Calculated properties

trigonal BaSi2 (P-3m1), +1.5% biaxial strain in the (0001) plane by r2SCAN => volume 26.0 Å^3/atom; vs experiment: unstrained BaSi2 (P-3m1): volume = 25.20 Å³/atom (diffraction)
gallium(III) sulfide (Imm2, #44), biaxial ε$_{∥}$ = +0.5%, (001) plane by PBEsol (remark: without LO-TO splitting) => ω$_{max}$(Γ) 393 1/cm; vs experiment: unstrained Ga2S3 (Cc): highest zone-centre phonon = 407 cm⁻¹ (powder, Raman scattering)